Calculated properties

When MnScGaS₄ (space group No. 62) is calculated with hybrid DFT (HSE06), the computed band-gap energy is 2.26 eV.
When MoO₂ (molybdenum dioxide) (space group No. 194) is calculated with hybrid DFT (HSE06), the computed band-gap energy is 1.18 eV.
When TaV₃O₄(PO₄)₄ (space group No. 79) is calculated with r2SCAN+U, the computed band-gap energy is 2.25 eV.
We ran hybrid DFT (HSE06) on K₂LiCoH₆ (space group No. 58) and found that its computed band-gap energy is 4.73 eV.
When CrMoSe₂S₂ (space group No. 187) is calculated with hybrid DFT (HSE06), the computed band-gap energy is 0.22 eV.
We ran DFT (r2SCAN) on Pt5Si3 (space group Pbam) and found that its computed band-gap energy is 0.00 eV.
We ran DD-r2SCANH with spin-orbit coupling on RbBaP (space group No. 60) and found that its computed band-gap energy is 2.53 eV.
We ran HSE06+D3 on BeCdSn₂As₄ (space group No. 121) and found that its computed band-gap energy is 0.76 eV.
When Nd₃HgHf₃SbO₁₄ (space group No. 152) is calculated with hybrid DFT (HSE06) (remark: 4f levels left out), the computed band-gap energy is 4.29 eV.
When ScBr3 (space group R-3c) is calculated with hybrid DFT (HSE06), the computed band-gap energy is 3.66 eV. Measurements on ScBr3 (R-3) find an optical gap of 3.5 eV (p to d band edge, approximate, optical absorption).
When La₃Ga₂AlCr₂O₁₂ (space group No. 1) is calculated with hybrid DFT (HSE06), the computed band-gap energy is 4.30 eV.
We ran hybrid DFT (HSE06) on CaMg(O₂)₂ (space group No. 148) and found that its computed band-gap energy is 5.50 eV.
When TiO₂ (titanium dioxide) (space group No. 162) is calculated with hybrid DFT (HSE06), the computed band-gap energy is 3.50 eV. Experimentally, TiO2 (phase not stated) has a band gap of 3.1 eV (298 K).
When WN₂H (space group No. 156) is calculated with rev-vdW-DF2, the computed band-gap energy is 0.00 eV.
We ran r2SCAN0 on BaSiO₃ (barium metasilicate) (space group No. 19) and found that its computed band-gap energy is 7.52 eV.
We ran G0W0 with spin-orbit coupling on AgCdBeInTe₄ (space group No. 82) and found that its computed band-gap energy is 1.18 eV.
When CuSi₂BP₄ (space group No. 121) is calculated with HSE06+D3, the computed band-gap energy is 1.47 eV.
We ran r2SCAN+rVV10 on ZnGeSe₃ (space group No. 20) and found that its computed band-gap energy is 1.79 eV.
When SnMo2O8 (space group P21/c) is calculated with hybrid DFT (HSE06), the computed band-gap energy is 2.90 eV.
When NbMn₂P₁₂ (space group No. 15) is calculated with DFT (r2SCAN), the computed band-gap energy is 0.25 eV.
When HfZr5Ni3 (space group Fmmm) is calculated with DFT (r2SCAN), the computed band-gap energy is 0.00 eV.
When wurtzite magnesium sulfide is calculated with HSEsol, the computed band-gap energy is 4.43 eV.
When CsTlIn₂O₄ (space group No. 82) is calculated with hybrid DFT (HSE06), the computed band-gap energy is 3.54 eV.
When Mg₄Zr₁₃O₃₀ (space group No. 1) is calculated with DD-RSH-CAM with spin-orbit coupling, the computed band-gap energy is 6.63 eV.
We ran hybrid DFT (HSE06) on ZnGa2GeN4 (space group I-42m) and found that its computed band-gap energy is 2.99 eV. When ZnGa2GeN4 (alloy, P63mc) is measured, the band gap is 3.02 eV.
We ran DD-r2SCANH with spin-orbit coupling on SrBe(CN₂)₂ (space group No. 62) and found that its computed band-gap energy is 6.31 eV.
We ran DD-RSH-CAM with spin-orbit coupling on Cs₄Te₂Se₃S (space group No. 1) and found that its computed band-gap energy is 2.21 eV.
When Cr2Os7C (space group P-6m2) is calculated with DFT (r2SCAN), the computed band-gap energy is 0.00 eV.
We ran hybrid DFT (HSE06) on LiAs₃O₈ (space group No. 65) and found that its computed band-gap energy is 2.35 eV.
We ran hybrid DFT (HSE06) on Na2MgSiS4 (space group Pc) and found that its computed band-gap energy is 4.40 eV.
When Gd₂ZrO₅ (space group No. 63) is calculated with hybrid DFT (HSE06), the computed band-gap energy is 5.48 eV.
When In₆MoO₁₂ (space group No. 146) is calculated with hybrid DFT (HSE06), the computed band-gap energy is 3.23 eV.